LiPdCu (Imma) by SevenNet-0 (machine-learned potential) -> Hill shear modulus 30.36 GPa, Young's modulus E in the Hill approximation 82.77 GPa, Poisson's ratio ν_H in the Hill approximation 0.363, longitudinal sound velocity v_l (polycrystalline) 4.726 km s⁻¹, v_t (polycrystal) 2.190 km s⁻¹, Θ_D (elastic) 294.7 K
Si3Sb4 (I-43d) by PET-MAD-S 1.6 (machine-learned potential) -> Hill shear modulus 14.68 GPa, Young's modulus E in the Hill approximation 38.92 GPa, stiffness matrix element C11 43.98 GPa, stiffness matrix element C12 33.91 GPa, stiffness matrix element C44 28.94 GPa
trigonal Mg3Bi2 by PET-OMat-S (machine-learned potential) -> Hill shear modulus 12.38 GPa, Young's modulus E in the Hill approximation 33.56 GPa, stiffness matrix element C11 56.03 GPa, stiffness matrix element C12 37.70 GPa, stiffness matrix element C13 23.96 GPa, stiffness matrix element C33 64.33 GPa [observed: shear modulus = 13.4 GPa (resonant ultrasound spectroscopy), Young's modulus = 36 GPa (by resonant ultrasound spectroscopy)]
ordered Mg0.5Zn0.5Ga2O4 (F-43m) by SevenNet-l3i5 (machine-learned potential) -> Hill shear modulus 70.66 GPa, Young's modulus E in the Hill approximation 185.4 GPa, stiffness matrix element C11 221.5 GPa, stiffness matrix element C12 135.6 GPa, stiffness matrix element C44 98.62 GPa, Poisson's ratio ν_H in the Hill approximation 0.312
CoAgAlAs (Pm) by PET-OMat-S (machine-learned potential) -> Hill shear modulus 31.48 GPa, Young's modulus E in the Hill approximation 85.40 GPa
Zn3SeTe2 (P63mc) by SevenNet-l3i5 (machine-learned potential) -> Hill shear modulus 19.59 GPa, Young's modulus E in the Hill approximation 51.64 GPa, stiffness matrix element C11 74.03 GPa, stiffness matrix element C12 38.71 GPa, stiffness matrix element C13 27.71 GPa, stiffness matrix element C33 89.41 GPa
RuNiGeSi (P2_1/m) by PET-OMat-S (machine-learned potential) -> Hill shear modulus 69.40 GPa, Young's modulus E in the Hill approximation 182.4 GPa
Ti2CuAl (Pmmm) by PET-MAD-S 1.6 (machine-learned potential) -> Hill shear modulus 58.05 GPa, Young's modulus E in the Hill approximation 149.2 GPa, Poisson's ratio ν_H in the Hill approximation 0.285, longitudinal sound velocity v_l (polycrystalline) 6.095 km s⁻¹, v_t (polycrystal) 3.341 km s⁻¹, Θ_D (elastic) 451.0 K
Ta4MoC5 (C2/m) by PET-OMAD-S (machine-learned potential) -> Hill shear modulus 157.3 GPa, Young's modulus E in the Hill approximation 401.9 GPa
LaBiFe2O6 (R3) by MACE-MPA-0 (machine-learned potential) -> Hill shear modulus 56.99 GPa, Young's modulus E in the Hill approximation 147.1 GPa, stiffness matrix element C11 238.7 GPa, stiffness matrix element C12 121.6 GPa, stiffness matrix element C13 58.91 GPa, stiffness matrix element C33 150.9 GPa
ordered AlAs0.5P0.5 (R3m) by PET-OMat-S (machine-learned potential) -> Hill shear modulus 42.81 GPa, Young's modulus E in the Hill approximation 107.6 GPa, stiffness matrix element C11 138.5 GPa, stiffness matrix element C12 45.23 GPa, stiffness matrix element C13 37.12 GPa, stiffness matrix element C33 147.7 GPa
rock-salt GaP (Fm-3m) by GFN1-xTB (tight binding) -> Hill shear modulus 36.44 GPa, Young's modulus E in the Hill approximation 94.98 GPa, total energy with respect to the Pa-3 structure 180.3 meV atom⁻¹ [observed: GaP (F-43m): Young's modulus = 140 GPa; GaP (zincblende, F-43m): shear modulus = 58 GPa (isotropic polycrystal average)]
NaNbSe2 (P6_3/mmc) by GGA-PBE -> Hill shear modulus 38.24 GPa, Young's modulus E in the Hill approximation 95.12 GPa, stiffness matrix element C11 127.9 GPa, stiffness matrix element C12 39.01 GPa, stiffness matrix element C13 31.87 GPa
AsNbO4 (Cmmm) by PET-OMat-S (machine-learned potential) -> Hill shear modulus 53.90 GPa, Young's modulus E in the Hill approximation 143.8 GPa, Poisson's ratio ν_H in the Hill approximation 0.334, longitudinal sound velocity v_l (polycrystalline) 6.495 km s⁻¹, v_t (polycrystal) 3.241 km s⁻¹, Θ_D (elastic) 466.4 K
ordered In0.5Al0.5P0.5Sb0.5 (P3m1) by GGA-PBE (remark: doubtful) -> Hill shear modulus 26.24 GPa, Young's modulus E in the Hill approximation 67.37 GPa, stiffness matrix element C11 89.50 GPa, stiffness matrix element C12 38.95 GPa, stiffness matrix element C13 24.66 GPa, stiffness matrix element C33 111.7 GPa
LaPb3 (Pm-3m), on the lattice of LaSn3 by PET-OMat-S (machine-learned potential) -> Hill shear modulus 31.43 GPa, Young's modulus E in the Hill approximation 82.28 GPa, stiffness matrix element C11 103.1 GPa, stiffness matrix element C12 56.03 GPa, stiffness matrix element C44 38.17 GPa, Poisson's ratio ν_H in the Hill approximation 0.309